DFT results

hybrid DFT (HSE06) gives MoKCs2Br3F3 [Fmm2, #42] a calculated band gap of 3.08 eV. optB86b-vdW predicts that hafnium orthosilicate [Pnc2, #30] (same cell size and shape as SiGeO4) has a calculated band gap of 4.83 eV. In experiments on unstrained HfSiO4 (amorphous), the band gap is 6.0 eV. DFT (r2SCAN) predicts that Na2K2CsH5 [C2/m, #12] has a volume of 21.9 Å³/atom. mTASK gives GaAgGeO4 [I-4, #82] a calculated smallest direct gap of 2.989 eV. PET-OMat-S (machine-learned potential) predicts that AgZn4Y [F-43m, #216] has an energy of formation of -0.21 eV/atom. hybrid DFT (HSE06) predicts that NbRh3 [Pm-3m] (-1.5% biaxial strain in the (110) plane) has a density of states within about 0.2 eV of the Fermi level of 0.353 states/eV per atom, a mean Fermi velocity of 7.057 10⁵ m/s, an energy relative to the unstrained cell of 12.68 meV/atom and a mean in-plane stress, positive in tension of -9.597 GPa. hybrid DFT (HSE06) predicts that ZnAuNiY [R3m, #160] has a lowest optical phonon at the zone centre (negative if imaginary) of 88.79 cm⁻¹. hybrid DFT (HSE06) predicts that Al5Ir4W [P4/mmm, #123] has a volume of 13.6 Å³/atom. hybrid DFT (HSE06) predicts that chalcopyrite MgSiAs2 [I-42d] (-3% biaxial strain in the (110) plane) has a calculated band gap of 1.56 eV. Measurements on unstrained MgSiAs2 (I-42d) find a band gap of 1.83 eV. DFT (r2SCAN) gives Al4CuAg [P4/mmm, #123] an energy of formation of -0.11 eV/atom. DFT-PBEsol gives KRbS [P4_2/mmc, #131] a bulk modulus of 19 GPa. SevenNet-l3i5 (machine-learned potential) gives BiLaO4 [I4_1/a, #88] (remark: doubtful: the cell is unstable against strain in DFT) an elastic constant C11 of 156.1 GPa, an elastic constant C12 of 97.67 GPa, an elastic constant C13 of 52.54 GPa, an elastic constant C33 of 131.9 GPa and an elastic constant C44 of 14.96 GPa.